- YNbO₄ (No. 115), under an applied pressure of 12 GPa: hybrid DFT (HSE06) calculated band gap 3.07 eV; vs measured: YNbO4 (C2/c) at ambient pressure: optical gap 4.3 eV (luminescence excitation spectrum)
- VCoSi4 (R-3m): RPBE calculated band gap 0.00 eV
- CsKAgSbCl₆ (No. 131): DFT (PBEsol) volume 29.2 Å³/atom
- TaWS₃Se, free-standing 2D crystal, +1% in-plane uniaxial strain perpendicular to the shortest lattice vector: DFT (PBEsol) (remark: doubtful) work function 5.67 eV
- Ag₂O₃ (No. 224): DFT (PBE) density of states within about 0.2 eV of the Fermi level 0.716 states/eV per atom
- Ga2AlAs3 (P63mc): r2SCAN+D3(BJ) (remark: doubtful: it includes the strain energy of another functional's geometry) energy relative to the P3m1 order with 17% unlike pairs 0.874 meV/atom
- Al₂PAs (No. 160), +1% (0001) biaxial strain: GW (G0W0@PBE) calculated band gap 2.10 eV
- SnSSe (No. 10), under uniaxial strain of +2% in the [001] direction: DFT-LDA calculated smallest direct gap 0.757 eV
- K₂PbSnI₆ (No. 123): PET-MAD-S 1.6 (machine-learned potential) formation energy -1.13 eV/atom
- TiSiO₄ (No. 65): PBE0 calculated band gap 3.36 eV
- CoBr2, sheet: DFT (PBEsol) net magnetic moment 1.00 μB/atom
- MoRe₂O₉ (No. 123), +2% (100) biaxial strain: MACE-MPA-0 (machine-learned potential) energy relative to the unstrained cell 18.11 meV/atom, mean in-plane stress, positive in tension 9.778 GPa
- PrNiSn₃ (No. 63): DFT (PBE) volume 24.5 Å³/atom
- VOSe (No. 65), under uniaxial strain of -2.4% in the [100] direction: DFT (PBEsol) lattice constant a 6.258 Å, lattice constant b 8.913 Å, lattice constant c 2.958 Å, density 5.875 g/cm³, mean distance to the nearest neighbour 2.080 Å, shortest distance from Se to its first shell of neighbours 2.434 Å
- WTiCAl (R3m): PBE+rVV10L (remark: doubtful: it includes the strain energy of another functional's geometry) formation energy -0.40 eV/atom
- HfZr₃V₂N₆ (No. 164): MACE-MPA-0 (machine-learned potential) lowest optical phonon at the zone centre (negative if imaginary) 49.73 cm⁻¹
- In2TeSe (Cm), +3.38% shear strain between [001] and [010]: r2SCAN+D3(BJ) mean distance to the nearest neighbour 2.697 Å, shortest distance from In to its first shell of neighbours 2.651 Å, longest distance from In to its first shell of neighbours 2.840 Å
- CsCl-type NiAl: DFT (r2SCAN) density of states within about 0.2 eV of the Fermi level 0.400 states/eV per atom, mean Fermi velocity 7.556 10⁵ m/s, melting point 2089 K; vs measured: melting point 1911 K
- RbAgIn₂Br₈ (No. 2): DFT (PBE) mean electron effective mass 0.39 m_e
- W₃MoSe₈ (No. 187), -1% (0001) biaxial strain: MACE-MPA-0+D3(BJ) (machine-learned potential) energy relative to the unstrained cell 2.833 meV/atom, mean in-plane stress, positive in tension -2.261 GPa
- SrSnO₃ (No. 221), using the SrTiO₃ cell parameters: DFT (PBEsol) shear modulus (Hill average) 128.0 GPa, Young's modulus (Hill average) 332.0 GPa, elastic constant C11 521.7 GPa, elastic constant C12 148.9 GPa, elastic constant C44 99.07 GPa
- Zn₂SeTe (No. 156): DFT (PBE) hole mass (harmonic mean over directions) 0.203 m_e, shear modulus (Hill average) 23.91 GPa, Young's modulus (Hill average) 61.71 GPa, elastic constant C11 82.62 GPa, elastic constant C12 35.57 GPa
- ZrMoP2 (Imm2), +1.5% uniaxial strain along [001]: PET-OMAD-S (machine-learned potential) energy relative to the unstrained cell 1.938 meV/atom, uniaxial stress, positive in tension 2.562 GPa
- stishovite (SiO₂): GW (G0W0@PBE) calculated smallest direct gap 7.903 eV; vs measured: optical gap 8.75 eV (single crystal, 290 K, optical absorption threshold)